Compound & Symmetry & Case & lab value & Functional & Remark & Result \\
\hline
BaSrZnWO6 & F-43m & - & - & r²SCAN+rVV10 & - & G 71 GPa; Young's modulus of elasticity 185 GPa \\
ilmenite-type MgSnO3 & R-3 & - & - & r²SCAN's harmonic phonons, and in part a learned potential's expansion of a structure that it relaxed and DFT didn't & - & band-gap ZPR with r2SCAN phonons -544 meV; vibrational correction to the static bandgap at room temperature from r2SCAN lattice dynamics -661 meV; rate of band-gap change with temperature around 300 K, using r2SCAN lattice dynamics -0.814 meV/K \\
CuLa$_3$S$_7$Si & P6$_3$, #173 & - & - & r²SCAN+rVV10 & - & net magnetization 0.00 μ_B/atom \\
Tl2TeO3 & P21/c & - & Tl2TeO3 (Pban): volume 20.07 Å³/atom (diffraction) & r²SCAN+rVV10 & - & average volume per atom 19.7 Å³/atom \\
monoclinic TaTe$_2$ & C2/m, #12 & - & volume 26.32 Å³/atom (diffraction) & vdW-DF-cx & - & average volume per atom 25.7 Å³/atom \\
HfTi$_3$ & P6$_3$/mmc, #194 & - & - & r2SCAN meta-GGA & - & elongation of the Wulff shape 1.05; flatness of the equilibrium crystal habit 1; dominant facet family's share of the equilibrium crystal shape (ECS) area 30 %; Wulff-averaged surface energy 2.12 J/m^2; E$_f$ of a 5 nm nanoparticle 0.332 eV per atom; particle sphericity from the Wulff construction 0.98 \\
B$_4$Mn & Pnnm, #58 & - & - & r2SCAN meta-GGA & - & G 263 GPa; Young's modulus of elasticity 602 GPa \\
ZnH2C4O4 & C2/c & - & - & HSE06 hybrid DFT & - & computed band gap 4.69 eV \\
Y3In5 & Cmcm & - & - & r2SCAN meta-GGA & - & bulk modulus B 63 GPa \\
GdI$_6$KNa$_2$ & C2, #5 & - & - & r²SCAN+U, at the ground state's structure & - & Ce(III) 5d level depth below E$_C$ (est.) 0.68 eV \\
YPd4In6 & P-6m2 & no spin & - & r2SCAN meta-GGA & - & computed band gap 0.00 eV \\
CaIrO3-type GeMgO$_3$(001) & - & - & - & band alignment in G0W0 (on r²SCAN's bands) & from the mean of two faces 1.6 eV apart; about 1.8 eV less on a face of like energy & IP (G0W0) 9.04 eV; one-shot GW electron affinity at the most stable facet 3.39 eV \\
La27MnIr17 & P1 & - & - & r2SCAN meta-GGA & - & average volume per atom 27.0 Å³/atom \\
Ba$_7$O$_{32}$Sr$_8$Ta(001) & P1, #1 & - & - & r2SCAN meta-GGA & - & specific surface energy 0.52 J/m^2 \\
GaHf & P4/mmm, #123 & - & - & r²SCAN+rVV10 & - & ΔE$_f$ -0.46 eV per atom \\
Co2Mn3O8 & Pmn21 & - & - & r²SCAN+U & - & ΔE$_f$ -1.72 eV per atom \\